compound & symmetry & system & observed & functional & remark & result \\
\hline
CaMg$_{2}$Se$_{3}$ & Immm, no. 71 & - & - & PBEsol & - & CBM effective mass 0.17 mₑ \\
Ni$_{5}$Ag & P4/mmm, no. 123 & at the lattice parameters of Pd$_{5}$Ag & - & PBEsol+DMFT & doubtful: a control may not isolate what it is meant to, or may not be quite as described & max. long-lived d moment (PM state) 0.705 Bohr magnetons; highest instantaneous on-site magnetic moment of the d electrons 1.054 Bohr magnetons; mass enhancement m*/m 3.739 \\
ZnHgTi$_{2}$O$_{6}$ & R3, no. 146 & - & - & r2SCAN & - & min. optical phonon freq. at Γ (imag. as negative) 86.51 cm-1; mean electronic dielectric constant ε$_{∞}$ 5.829; polarization-averaged long-wavelength refractive index 2.414; Δn (n$_{e}$ − n$_{o}$) -0.195 \\
InGa$_{5}$N$_{6}$ & P3m1, no. 156 & - & - & HSE06 & - & calculated bandgap energy 1.99 eV \\
Fe$_{2}$Ga$_{2}$Ge & P$\bar{3}$m1, no. 164 & - & - & r²SCAN+rVV10 & not the ground state & density of states N(E) averaged over approximately E$_{F}$ ± 0.2 eV 0.520 states/eV per atom; spin polarization near the Fermi level -39.42 %; maximum spin magnetic moment on a single atom 2.341 Bohr magnetons \\
PdSn$_{2}$ & Pnnm, no. 58 & - & PdSn2 (I41/acd): band gap 0 eV (a metal, no gap) & r2SCAN & - & calculated bandgap energy 0.00 eV \\
Cr$_{4}$Pd & Fmmm, no. 69 & - & - & HSE06 & - & calculated bandgap energy 0.00 eV \\
Hf2Se4IBr3 & P1 & - & - & GW (G0W0@HSE06) & - & calculated bandgap energy 2.69 eV \\
Sn2HfTe6 & C2/m & - & - & LDA (VWN) & - & density of states N(E) averaged over approximately E$_{F}$ ± 0.2 eV 0.693 states/eV per atom \\
Mn$_{3}$HgS$_{2}$Se$_{2}$ & R3m, no. 160 & - & - & PBEsol & not the ground state; without LO-TO splitting & highest phonon wavenumber at q = 0 (without LO–TO splitting) 306 cm-1 \\
Sr$_{2}$CuO$_{4}$ & I4/mmm, no. 139 & at 16 gigapascals & - & optB86b-vdW & - & volume 11.8 Å³/atom \\
BaMgCu2P2 & P-3m1 & +1% biaxial strain in the (11-20) plane & - & r2SCAN & - & calculated bandgap energy 0.00 eV \\
sodium cadmium phosphate (NaCdPO$_{4}$) & I$\bar{4}$, no. 82 & (100) biaxial strain, ε$_{∥}$ = +3%, ε$_{⊥}$ = 0 & - & HLE16 & - & calculated E$_{g}$ (direct) 4.960 eV \\
BaSnO3 & C2/m & - & BaSnO3 (cubic perovskite, Pm-3m): highest zone-centre phonon 723 cm⁻¹ (single crystal, LO3 mode, flux-grown, far-IR spectroscopy) & r²SCAN+rVV10 & without LO-TO splitting & highest phonon wavenumber at q = 0 (without LO–TO splitting) 697 cm-1 \\
CaScTaPt2 & I-4m2 & - & - & r2SCAN & - & volume 21.6 Å³/atom \\
FeNi$_{2}$HgN & P4/mmm, no. 123 & - & - & PBEsol+SOC & - & density of states N(E) averaged over approximately E$_{F}$ ± 0.2 eV 0.905 states/eV per atom; maximum spin magnetic moment on a single atom 2.239 Bohr magnetons; max. abs. orbital moment on a single atom 0.072 Bohr magnetons \\
ZnAlSbTe & R3m, no. 160 & - & - & WC & - & calculated E$_{g}$ (direct) 1.031 eV \\
Mo$_{2}$Co & I4/mcm, no. 140 & - & - & r2SCAN & - & bulk resistivity at room temperature 66.1 uOhm cm \\
elemental silver (Ag) & Fm$\bar{3}$m, no. 225 & +1.5% biaxial strain parallel to (111) & unstrained Ag (Fm-3m): volume 17.06 Å³/atom (diffraction) & r2SCAN & - & volume 17.6 Å³/atom \\
AgCuSn$_{2}$ & P4/mmm, no. 123 & - & - & r2SCAN & - & E$_{form}$ 0.23 eV/atom \\
AuSeCl & P-1 & - & - & DD-RSH-CAM & - & calculated bandgap energy 1.37 eV \\
Ba$_{2}$Ag$_{2}$AsP & P$\bar{6}$m2, no. 187 & - & - & B3LYP & - & volume 28.6 Å³/atom \\
SmRh$_{3}$B & Pm$\bar{3}$m, no. 221 & - & a = 4.195 Å (diffraction) & PBEsol & - & a 4.179 Å; mass density 10.69 g/cm³; average nearest-neighbor distance 2.263 Å; average bond length from B to its 6 closest atoms 2.089 Å \\
sudovikovite (platinum diselenide) & - & +0.75% [11$\bar{2}$0]/[0001] shear strain & - & r²SCAN+D3(BJ) & - & average nearest-neighbor distance 2.512 Å; d$_{min}$(Pt–first shell) 2.512 Å; first-shell Pt bond distance (max.) 2.514 Å \\